We ran DFT-PBEsol on Fe1 Ni1 Pt1 (I4mm) (remark: doubtful: it includes the strain energy of another functional's geometry) and found that its ΔE<sub>f</sub> is -0.1 eV/atom. When ordered Cd<sub>0.5</sub>Hg<sub>0.5</sub>Te (P3m1) (under uniaxial strain of -1% in the [11-20] direction) is calculated with DFT-r2SCAN, the unit cell dimension a is 4.645 angstrom, the c-axis lattice parameter is 7.621 angstrom, the density is 6.676 g/cm³, the mean nearest-neighbour distance is 2.837 angstrom, the shortest Hg–neighbor distance in the first coordination shell is 2.841 angstrom and the distance from Hg to its farthest first-shell neighbor is 2.851 angstrom. When S4 Se4 Ti1 W3 (P-6m2) is calculated with MACE-MPA-0 (machine-learned potential) (remark: doubtful: it includes the strain energy of another functional's geometry), the ΔE<sub>f</sub> is -0.7 eV/atom. When VCl2I2 (Cmmm) (on the lattice of TaCl2I2) is calculated with r2SCAN+D3(BJ), the maximum local spin moment is 1.152 μB. We ran DFT-PBEsol on In2GaAlO6 (Cm) (-1% biaxial strain in the (001) plane) and found that its distance from In to its farthest first-shell neighbor is 2.339 angstrom and its lattice strain Δd/d<sub>0</sub> of the (001) planes is 0.933 %. When barium antimonate (BaSb<sub>2</sub>O<sub>6</sub>) (P-31m) is calculated with DFT-PBE, the average volume per atom is 16 Å³ per atom. Measurements on BaSb2O6 (P-31m) find a volume of 15.59 Å³/atom (294 K, diffraction). We ran rSCAN on Br6 Cs3 Y1 (Fm-3m) (remark: doubtful) and found that its harmonic mean of the directional hole effective masses is 2.596 mₑ. When chromium(II) bromide (CrBr<sub>2</sub>) (P-3m1) is calculated with PBE+D3(BJ), the density is 4.746 g/cm³, the mean nearest-neighbour distance is 2.636 angstrom, the unit cell dimension a is 3.762 angstrom, the c-axis lattice parameter is 6.044 angstrom and the minimum nearest-neighbour distance for Cr is 2.636 angstrom. Measurements on CrBr2 (monoclinic, C2/m) find a density of 4.356 g/cm³ (directly observed density). When O6 Sr1 Ti2 Zr1 (P4/mmm) is calculated with SevenNet-l3i5 (machine-learned potential), the ΔE<sub>f</sub> is -2.8 eV/atom. When B2 C2 In1 Mg1 (Pmm2) is calculated with PET-MAD-S 1.6 (machine-learned potential), the ΔE<sub>f</sub> is 0.3 eV/atom. When wurtzite SiGe (P63mc) (+2.4% biaxial strain in the (11-20) plane) is calculated with LAK, the computed E<sub>g</sub> is 0.8 eV. Measurements on Si0.5Ge0.5 (alloy, amorphous) find an optical gap of 1.43 eV (film, hydrogenated a-Si,Ge:H, about 50 at.% Ge, magnetron sputtered, Tauc plot). We ran LAK on Eu1 O4 Sr1 V1 (I4mm) and found that its net magnetization is 1.1 μB/atom. When Ge1 Hf1 O6 Si1 (P2) is calculated with DFT-r2SCAN, the ΔE<sub>f</sub> is -2.8 eV/atom. When Al1 O6 Pb2 Ta1 (Pmm2) (fixed ScPb<sub>2</sub>TaO<sub>6</sub> cell) is calculated with DFT-r2SCAN, the mean nearest-neighbour distance is 2.032 angstrom and the mean Al-site bond distance (CN = 6) is 2.068 angstrom. We ran PET-OMat-S (machine-learned potential) on C11b tungsten disilicide (-2.25% biaxial strain parallel to (100), zero out-of-plane strain) and found that its strain energy per atom is 24.69 meV/atom and its average of the two in-plane principal stresses (tension taken as positive) is -13.58 GPa. When HfGeO4 (P-4m2) is calculated with revPBE, the electron effective mass m* is 0.25 mₑ. When ordered In<sub>0.8</sub>Ga<sub>0.2</sub>Sb (Imm2) (under uniaxial strain of -1.2% in the [001] direction) is calculated with DFT-r2SCAN, the strain energy per atom is 0.662 meV/atom and the uniaxial stress (tension positive) is -0.515 GPa. When Co3 Fe4 Mn1 (P4/mmm) is calculated with AM05, the net magnetization is 2.0 μB/atom. When F1 Na1 Nb4 O5 (P4/mmm) (+2% biaxial strain parallel to (001), zero out-of-plane strain) is calculated with PET-OMAD-S (machine-learned potential), the strain energy per atom is 14.50 meV/atom and the average of the two in-plane principal stresses (tension taken as positive) is 8.559 GPa. We ran PET-MAD-S 1.6 (machine-learned potential) on Al2 Ru1 (I4/mmm) and found that its average volume per atom is 14 Å³ per atom. We ran DFT-PBE on CaPbTi2O6 (Pmm2) and found that its average volume per atom is 14 Å³ per atom. When trivanadium tetrasulfide (V<sub>3</sub>S<sub>4</sub>) (P6<sub>3</sub>/m) (under uniaxial strain of +0.8% in the [11-20] direction) is calculated with DFT-PBE, the average volume per atom is 17 Å³ per atom. Experiment gives unstrained V3S4 (P63/m) a volume of 16.99 Å³/atom (295 K, diffraction). When GaBNAs (P-6m2) is calculated with PBE+D3(BJ), the average volume per atom is 17 Å³ per atom. When hexagonal GST-147 (P-3m1) is calculated with PET-MAD-S 1.6 (machine-learned potential) (remark: doubtful: it includes the strain energy of another functional's geometry), the ΔE<sub>f</sub> is -0.1 eV/atom. In experiments on it, the formation enthalpy is -135.32 kJ/mol (layered tetradymite-like, 298 K, silver-saturated, extrapolated from 455-505 K, EMF of galvanic cells).